Calculated properties

TiVSn2S8 (P-3m1), -1.2% biaxial strain in the (0001) plane | HSE06+D3(BJ) (remark: doubtful) | calculated VBM–CBM gap 0.35 eV
Cd3Hg2Zn3S8 (cadmium mercury zinc sulfide) (P3m1), ε_[0001] = -1.5%, uniaxial | PBEsol | calculated VBM–CBM gap 0.60 eV
LaCr2Si2 (I4/mmm), +0.8% uniaxial strain along [110] | PBEsol+DMFT | calculated VBM–CBM gap 0.00 eV
intermetallic In2AgAu3Sn3 (P3m1) | WC | calculated VBM–CBM gap 0.00 eV
K2NiF4-type Sr2VO4, -1.5% isotropic strain within the (001) plane | PBEsol+SOC | calculated VBM–CBM gap 0.00 eV; vs experiment: Sr2VO4 (I4/mmm): band gap = 0.2 eV (film, optical conductivity)
GeMg4O5 (I4/mmm), at 10 GPa | r²SCAN | calculated VBM–CBM gap 0.00 eV
Cs3Rb2CuBiSb (R3m), pressure: 6 GPa | PBE0 | calculated VBM–CBM gap 2.32 eV
HfTaTeSSe2 (Pm) | vdW-DF-cx | calculated VBM–CBM gap 0.00 eV
AgTmS2 (silver thulium sulfide) (R-3m) | PBEsol | calculated VBM–CBM gap 0.00 eV
intermetallic YPd5Al4 (P4/mmm), ε_[100] = +1.5%, uniaxial | HSE06 | calculated VBM–CBM gap 0.00 eV
Zr3ScS4 (zirconium scandium sulfide) (Pm-3m) | WC | calculated VBM–CBM gap 0.00 eV
alpha-MoTe2 | DD-r2SCANH | calculated VBM–CBM gap 1.13 eV; vs experiment: band gap = 1.0 eV (2H)